Calculated properties

Crystal, Symmetry, Case, Functional, Result, experimental value
GeNiTi, Pnma, +2.4% (010) biaxial strain, DFT-PBEsol, lattice parameter along the a axis 6.327 Å; b-axis lattice constant 3.621 Å; c lattice constant 7.244 Å; density 7.172 g/cc; mean NN distance 2.434 Å; shortest bond length from Ni to its first coordination sphere 2.350 Å, "GeNiTi (Pnma): a = 6.244, b = 3.747, c = 7.147 Å (powder, experimental cell quoted from ICSD 53862, on the paper's own axes); unstrained GeNiTi (NiTiSi type, Pnma): density = 7.11 g/cm³ (293 K, X-ray density, X-ray diffraction)"
C5Nb2Ta3, C2/m, -, PET-OMat-S (machine-learned potential), V/N 11.3 Å3/atom, -
α-NaAlO2, R-3m, +0.5% uniaxial strain along [1-100], DFT-PBE, static dielectric constant κ 8.9, -
w-BN, P63mc, -0.75% biaxial strain in the (0001) plane, DFT-PBE, theoretical minimum direct energy gap 8.305 eV, "BN (hexagonal (h-BN), P63/mmc): smallest direct gap = 6.4 eV (film, 300 K, photocurrent spectroscopy)"
AgBiBr6Cs2, I4/mmm, -, DFT-PBEsol, lattice parameter along the a axis 7.922 Å; c lattice constant 11.18 Å; density 5.028 g/cc; mean NN distance 3.004 Å, -
AlGa2In3S3Se3, Cm, -, r2SCAN+D3(BJ), ΔH_f -0.72 eV per atom, -
Cu2La2O6Sr, I4/mmm, uniaxial [100] strain of -2%, DFT-PBEsol, V/N 13.0 Å3/atom, -
TaTe2, R-3m, uniaxial [11-20] strain of +3%, PBE+D3(BJ), V/N 26.4 Å3/atom, unstrained TaTe2 (C2/m): volume = 26.32 Å³/atom (diffraction)
CdCl3K, Pm-3m, -, LAK, V/N 28.6 Å3/atom, -
AlHf4N3, P6_3/mmc, +1% (0001) biaxial strain, DFT-PBE, out-of-plane strain ε_⊥ for the (0001) orientation -0.738 %, -
CdCl2-type Cl2Ni, R-3m, pressure: 4.5 GPa, PBE+D3(BJ), maximum local spin moment 1.424 Bohr magnetons, Cl2Ni (R-3m) at ambient pressure: ordered moment = 2.11 μB (for Ni)
Al2Ga3In3N8, Cm, -1.5% (100) biaxial strain, PET-MAD-S 1.6 (machine-learned potential), elastic strain energy 6.408 meV/atom; average in-plane stress (tensile positive) -5.624 GPa, -